Computed values

Mn₄TiW [F4̄3m, cubic] was studied in r2SCAN-L, where its formation energy equals -0.10 eV/atom. SV [P6₃mc, hexagonal] (spin spiral, turn angle 90°) was studied in PBEsol, where its mean distance to the nearest neighbour equals 2.294 Å. BaSrSc4O8 [P-31m] was studied in HSE06, where its formation energy equals -3.36 eV/atom. AgAuGa₄Pt₂ [Pm, monoclinic] ((010)-plane biaxial strain: +2%) was studied in HSE06, where its calculated band gap equals 0.00 eV. Within r²SCAN, Al₃BaCu₆Eu₂ [C2/m, monoclinic] ((010)-plane biaxial strain: +2.4%) is found to have a net magnetic moment of 1.22 μB/atom. Within r²SCAN, AsNpTe [P4/nmm, tetragonal] is found to have a density of states within about 0.2 eV of the Fermi level of 1.358 states/eV per atom, a spin polarisation near the Fermi level of 88.45 % and a largest spin moment on one atom of 3.600 μB. Within r²SCAN, CdZrF6 [R-3] is found to have a calculated band gap of 6.67 eV. As measured, Co2FeSn (Fm-3m) has a saturation moment per atom of 1.295 μB (film, 5 K, magnetometry). Within r²SCAN, Co₂FeSn [P4/mmm, tetragonal] is found to have a net magnetic moment of 1.48 μB/atom. Al₄CoNi₄Ru₂ [P3m1, trigonal] was studied in PET-OMat-S (machine-learned potential), where its formation energy equals -0.30 eV/atom. cubic BaMoO₃ was studied in PBEsol, where its bulk modulus equals 195 GPa. Re₄S₅Se₂Te [P3m1, trigonal] was studied in rev-vdW-DF2, where its density of states within about 0.4 eV of the Fermi level equals 0.836 states/eV per atom. In₇Pt₄Rh₂Sn [Pm, monoclinic] was studied in PET-OMat-S (machine-learned potential), where its volume equals 21.5 Å³/atom. ScAg5 [C2/m] (+1% biaxial strain in the (010) plane) was studied in HSEsol, where its density of states within about 0.2 eV of the Fermi level equals 0.379 states/eV per atom, its energy relative to the unstrained cell equals 0.542 meV/atom and its mean in-plane stress, positive in tension equals 0.530 GPa. Cs2ReF6 [P-3m1] (-0.75% biaxial strain in the (0001) plane) was studied in HSE06, where its largest spin moment on one atom equals 1.552 μB. Ge₂Te₃ [P3̄1m, trigonal] (+1% uniaxial strain parallel to [0001]) was studied in HSE06, where its density of states within about 0.2 eV of the Fermi level equals 0.304 states/eV per atom. H₄K₂Zn [I4/mmm, tetragonal] was studied in PBEsol (remark: without LO-TO splitting), where its highest zone-center phonon frequency equals 1052 cm-1. CuPPtTe₂ [Cmc2₁, orthorhombic] was studied in optB88-vdW, where its volume equals 22.8 Å³/atom. CrHf₂Si₂ [C2/m, monoclinic] (ferromagnetic) was studied in PBEsol, where its volume equals 15.8 Å³/atom. Within LDA, SrIr2B2 [Fddd] is found to have a density of states within about 0.2 eV of the Fermi level of 0.176 states/eV per atom. Within PBEsol, Ca₂IrO₆Pt [P3̄m1, trigonal] (lattice fixed to that of Ba₂IrPtO₆) is found to have a net magnetic moment of 0.02 μB/atom. Na₂Se₄SiZn [I4̄2m, tetragonal] was studied in vdW-DF-C09, where its calculated smallest direct gap equals 1.562 eV. Within PBEsol, Cl₆IrKMg [P312, trigonal] is found to have a volume of 26.3 Å³/atom. Cu2TiSeTe2 [Cmc21] (-1.5% uniaxial strain along [010], other dimensions held) was studied in BEEF-vdW (remark: doubtful: the cells may be in different spin or electronic states, so their differences needn't come from the stated change), where its calculated band gap equals 0.00 eV. Within vdW-DF-C09, LaO₆Sn₂Ta [Fm3̄m, cubic] is found to have a mean electron effective mass of 0.26 m_e. Within SCAN, Ruddlesden-Popper Ba2SnO4 [I4/mmm] is found to have a calculated smallest direct gap of 3.722 eV. Li₅TaZn₄ [P4/mmm, tetragonal] was studied in r²SCAN, where its elastic constant C11 equals 99.16 GPa, its elastic constant C12 equals 37.03 GPa, its elastic constant C13 equals 35.00 GPa, its elastic constant C33 equals 49.53 GPa and its elastic constant C44 equals 36.33 GPa. Within optPBE-vdW, CO [F4̄3m, cubic] is found to have a calculated band gap of 0.00 eV. VCd3 [Pm-3m] was studied in PBEsol, where its elastic constant C12 equals 58.37 GPa, its elastic constant C44 equals 51.32 GPa, its largest spin moment on one atom equals 2.304 μB, its Poisson's ratio (Hill average) equals 0.332, its longitudinal speed of sound in a polycrystal equals 3.327 km/s and its transverse speed of sound in a polycrystal equals 1.670 km/s. NiPtRh₄Zn₆ [I4/mmm, tetragonal] was studied in MACE-MPA-0 (machine-learned potential), where its shear modulus (Hill average) equals 62.17 GPa, its Young's modulus (Hill average) equals 164.8 GPa, its elastic constant C11 equals 266.6 GPa, its elastic constant C12 equals 68.30 GPa, its elastic constant C13 equals 132.1 GPa and its elastic constant C33 equals 214.0 GPa. F₆KSb [Fm3̄m, cubic] (+0.5% uniaxial strain parallel to [001]) was studied in PBEsol, where its mean electron effective mass equals 1.11 m_e. Within LAK, InGa5P2Sb4 [P3m1] is found to have a calculated band gap of 0.00 eV. Within mBJ, HfLiNaO₆Te [R3, rhombohedral] is found to have a median energy of the optical transitions of 11.69 eV.